Computed values

formula; symmetry; case; method; remark; calculated electronic band gap [eV]; lab value
SrTiNi2Sb2; R3m; (11-20) surface, 6.5 Å film; LDA; doubtful: the gap is so narrow that the bands may be crossed or inverted; 0.1; -
triclinic Mg4Ge2SnSiN8; #1; -; PBE0@PBE; -; 4.5; -
orthorhombic Sb2Se3; #62; sheet, 1 layer; HSE06@PBE; -; 1.3; bulk Sb2Se3 (Pnma): band gap 1.15 eV
trigonal YAl2N3; #164; -; HSEsol; -; 1.6; -
monoclinic In3Sb3SeTe2S6; #8; -; PBE+D3; -; 0.3; -
TlVO3; Pbcm; (010) surface, 16.4 Å film; r²SCANh; -; 3.7; -
monoclinic Al4Ga2As3I3; #8; -; r²SCAN+rVV10; -; 0.0; -
2H-WTe2; -; sheet, 3 layers; HSE06@PBE; -; 1.3; WTe2 (1T' monolayer, Pmn21): band gap 0.06 eV (monolayer, film, doped, ARPES)
3R-WS2; -; -; HSE06@PBE; -; 1.3; optical gap 2.07 eV (3R)
ZB InP; -; -; HSE06@PBE; -; 1.4; band gap 1.34 eV (298 K)
thortveitite-type Cd2V2O7; -; -; GGA-PBE; -; 2.5; -
orthorhombic SrCuO2; -; -; GGA-PBE; -; 0.0; optical gap 1.42 eV (roughly, for light polarised along the Cu–O chains, at 300 K, by optical absorption and photoreflectance, on a single crystal)